First-principles data

When K2PbO6H6 in R-3, No. 148 is calculated with DFT (r2SCAN), the theoretical bandgap is 2.81 eV.
We ran hybrid DFT (HSE06) on Pd2Mg2CaAs2 in R-3m, No. 166 and found that its theoretical bandgap is 0.00 eV.
We ran r2SCAN+rVV10 on Na6At5Cl in C2/m and found that its theoretical bandgap is 3.10 eV.
We ran GW (G0W0@r2SCAN) on Ta2Sr4O9 in P63/m, No. 176 and found that its theoretical bandgap is 6.73 eV. Measurements on Ta2Sr4O9 (cubic) find a band gap of 4.81 eV (powder).
We ran r2SCAN+U+rVV10 on CsRbMnCl4 in P21/m and found that its theoretical bandgap is 4.56 eV.
We ran hybrid DFT (HSE06) on Be2KH5 in C2, No. 5 and found that its theoretical bandgap is 5.82 eV.
When CuPd4Ti in C2/m, No. 12 is calculated with DFT (r2SCAN), the theoretical bandgap is 0.00 eV.
We ran hybrid DFT (HSE06) on MgCaSrSbAs in Cmc21, No. 36 and found that its theoretical bandgap is 1.55 eV.
We ran hybrid DFT (HSE06) on Au4Pd5Ti in C2/m, No. 12 and found that its theoretical bandgap is 0.00 eV.
When UTlNaSe3 in P21/m, No. 11 is calculated with hybrid DFT (HSE06), the theoretical bandgap is 1.76 eV.
When SnHfF6 in P2/c, No. 13 is calculated with r2SCAN+rVV10, the theoretical bandgap is 4.42 eV.
We ran hybrid DFT (HSE06) on Cr4Bi3LaO12 in Pm, No. 6 and found that its theoretical bandgap is 3.68 eV.
When CrMnS4 in C2/m, No. 12 is calculated with r2SCAN+rVV10, the theoretical bandgap is 0.00 eV.
When VFe2KCl8 in P-1, No. 2 is calculated with hybrid DFT (HSE06), the theoretical bandgap is 1.92 eV.
When NaHF2 in I4/mcm, No. 140 is calculated with hybrid DFT (HSE06), the theoretical bandgap is 9.46 eV.
When HgCuRb2Cl6 in I4/mmm, No. 139 is calculated with hybrid DFT (HSE06), the theoretical bandgap is 2.14 eV.
We ran DFT (r2SCAN) on Ga3LiFr2F12 in R-3m, No. 166 and found that its theoretical bandgap is 6.48 eV.
We ran hybrid DFT (HSE06) on PaK12O7 in R-3, No. 148 and found that its theoretical bandgap is 0.00 eV.
We ran DFT (r2SCAN) on Heusler InAg2Y and found that its theoretical bandgap is 0.00 eV.
We ran r2SCAN+rVV10 on spinel CdIn2Se4 in Fd-3m and found that its theoretical bandgap is 0.79 eV. Experimentally, CdIn2Se4 (α, P-42m) has a band gap of 1.48 eV (indirect, optical absorption).
When Co2Ti3Sb(PO4)6 in P1 is calculated with hybrid DFT (HSE06), the theoretical bandgap is 1.57 eV.
When IrBi2Se4Cl in C2/m, No. 12 is calculated with hybrid DFT (HSE06), the theoretical bandgap is 1.13 eV.
When ordered V3Sn0.25Ge0.75 in Pmmm, No. 47 is calculated with DFT (r2SCAN), the theoretical bandgap is 0.00 eV.
We ran hybrid DFT (HSE06) on Nd2ThPN5 in I4/mcm (remark: 4f levels left out) and found that its theoretical bandgap is 2.14 eV.
We ran hybrid DFT (HSE06) on LaScNi2As2 in P-3m1 and found that its theoretical bandgap is 0.00 eV.
We ran DFT (r2SCAN) on IrZr3 in Cmcm, No. 63 and found that its theoretical bandgap is 0.00 eV. When IrZr3 (I-42m) is measured, the band gap is 0 eV (a metal, no gap).
We ran hybrid DFT (HSE06) on PrP in Fm-3m, No. 225 (remark: 4f levels left out) and found that its theoretical bandgap is 0.00 eV.
When Mn3Na2Br8 in R-3m, No. 166 is calculated with hybrid DFT (HSE06), the theoretical bandgap is 4.41 eV.
When HfSc3Rb3Se8 in R-3m, No. 166 is calculated with hybrid DFT (HSE06), the theoretical bandgap is 1.96 eV.
When VAg2BaS4 in I222, No. 23 is calculated with hybrid DFT (HSE06), the theoretical bandgap is 0.42 eV.
When Cr2GdNaO8 in I-4m2, No. 119 is calculated with DFT (r2SCAN), the theoretical bandgap is 2.45 eV.
We ran hybrid DFT (HSE06) on V2MgO4 in P1, No. 1 and found that its theoretical bandgap is 2.25 eV.